1. Zn2GeSiAs4 [I-4, #82]: r2SCAN+D3(BJ) V/N 21.6 Å3/atom
2. BaScZn2Ge2 [P-3m1]: r²SCAN resistivity ρ at 300 K 84.3 μΩ-cm
3. Ti4CN2O [P2/m]: DFT-LDA ΔH_f -2.11 eV atom⁻¹
4. In3GaP2Sb2 [C2, #5]: PBEsol+D3(BJ) (remark: doubtful: it includes the strain energy of another functional's geometry) ΔH_f -0.08 eV atom⁻¹
5. Ta2Ge [I4/mmm, #139], lattice fixed to that of Ta2Sn: r2SCAN+SOC electronic DOS in a window of about ±0.2 eV centered on the Fermi energy 0.412 states/eV per atom, Fermi velocity averaged over the Fermi surface 5.319 10⁵ m/s
6. silver aluminium diselenide [P3m1, #156], ε_biax = -1.5% in the (0001) plane: WC calculated lowest direct band-gap energy E_dir 0.846 eV [observed: unstrained AgAlSe2 (I-42d): band gap 2.55 eV]
7. Pt5Au [P4/mmm], +2.4% biaxial strain in the (001) plane: DFT-LDA electronic DOS in a window of about ±0.2 eV centered on the Fermi energy 1.403 states/eV per atom, ⟨σ_∥⟩ (tension positive) 2.863 GPa
8. Ga6N2SbAs3 [P1]: PET-OMAD-S (machine-learned potential) polycrystalline shear wave velocity 2.860 km/s, Debye characteristic temperature from elastic data 354.8 K